Simulation summary

Cu2GeS3 (space group Imm2) by PET-OMAD-S (machine-learned potential) => formation energy -0.37 eV per atom [lab value: Cu2GeS3 (Cc): formation enthalpy = -214 kJ/mol (by electromotive force measurements)]
CoNi4Ir7 (space group Cmmm) by BEEF-vdW (remark: doubtful: it includes the strain energy of another functional's geometry) => formation energy 0.06 eV per atom